Computed values

formula & symmetry & system & experiment & functional & remark & result \\
\hline
Cd₃ZnTe₃S & Pmm2 & uniaxial [001] strain of +1% & - & DD-RSH-CAM+SOC & - & computed smallest direct gap 1.359 eV \\
V6CN5 & Amm2 & - & - & DFT-HSE06 & - & computed band gap Eg 0.00 eV \\
Co₄PtNi & P6/mmm & at 9 gigapascals & - & MS-B86bl & - & magnetic moment per atom 1.46 Bohr magnetons per atom \\
K₂OsO₂Br₂Cl₂ & Fmmm & - & - & DFT (LDA) & - & atomic volume 22.3 A^3/atom \\
stannite-type Cu₂ZnGeSe₄ & - & uniaxial [100] strain of -3.6% & - & DFT-r2SCAN & without LO-TO splitting & highest-frequency Γ mode without LO–TO splitting 268 cm-1 \\
alpha-Si3N4 & P31c & +3% biaxial strain in the (11-20) plane & unstrained Si3N4 (P31c): highest zone-centre phonon = 1034 cm⁻¹ (powder, Raman spectroscopy at room temperature) & DFT-PBEsol & without LO-TO splitting & highest-frequency Γ mode without LO–TO splitting 974 cm-1 \\
Cs₂Al₂P₂S & C2/m & -2% isotropic strain within the (001) plane & - & HSE12s+SOC & - & computed smallest direct gap 2.724 eV; ΔE vs. the undeformed cell 6.132 meV atom⁻¹; mean in-plane stress σ∥ (positive = tensile) -1.820 GPa \\
Si₃GeSn₂ & I4̄m2 & - & - & r2SCANh & - & computed smallest direct gap 0.952 eV \\
AgScZr2 & Pmm2 & on the lattice of MgScZr2 & - & DFT-PBEsol & - & D(E) averaged from about 0.2 eV below to about 0.2 eV above EF 1.440 states/eV per atom; average vF 2.001 10⁵ m/s; Drude plasma energy ħω_p averaged over directions 3.545 eV; ρ × λ (directional average) 11.06 10⁻¹⁶ Ω m² \\
MgZn₂S₃ & Cmc2₁ & - & - & DFT-HSE06 & - & computed smallest direct gap 3.730 eV \\
Lu₃FeSb & Pm3̄m & - & - & HSEsol & - & computed band gap Eg 0.00 eV \\
Rb3SeO4H & P-43m & - & - & DFT-r2SCAN & - & atomic volume 22.0 A^3/atom \\
ZrAuGa2 & P4/mmm & at 1.5 GPa & - & DFT (LDA) & - & atomic volume 16.5 A^3/atom \\
Y6WO12 & R-3 & -1.2% uniaxial strain along [0001] & - & DFT-r2SCAN & - & computed band gap Eg 3.47 eV \\
Ge₅Sn₃ & P4̄m2 & - & - & rSCAN & - & D(E) averaged from about 0.2 eV below to about 0.2 eV above EF 0.054 states/eV per atom \\
ScHf₂N & Cmmm & - & - & DFT-HSE06 & - & B0 123 GPa \\